{"formula": "VSnPtSe6", "sg": "P3m1", "xc": "r²SCAN", "net magnetic moment μ [μB per atom]": 0.14}
{"formula": "LaBiFe2O6", "sg": "R32", "case": "pressure: 2.5 GPa", "xc": "RPBE", "net magnetic moment μ [μB per atom]": 0.64}
{"formula": "TiVCl6", "sg": "P-31m", "xc": "PBE+D3(BJ)", "net magnetic moment μ [μB per atom]": 0.25}
{"formula": "Ba2RuTaO6", "sg": "P4/mmm", "xc": "GGA-PBE", "net magnetic moment μ [μB per atom]": 0.11}
{"formula": "L10 PtCo", "sg": "P4/mmm", "experiment": "net moment = 1.2 μB/atom", "xc": "revTPSS", "remark": "not the ground state", "net magnetic moment μ [μB per atom]": 0.00}
{"formula": "A15 V3Ga", "case": "ferromagnetic", "xc": "r²SCAN", "net magnetic moment μ [μB per atom]": 0.48}
{"formula": "Fe3CoMnNi", "sg": "P4mm", "case": "under +1.2% shear between [001] and [110]", "xc": "optB88-vdW", "remark": "doubtful", "net magnetic moment μ [μB per atom]": 0.86}
{"formula": "Mn5Rh6CoC3", "sg": "Pmma", "xc": "GGA-PBE", "net magnetic moment μ [μB per atom]": 0.00}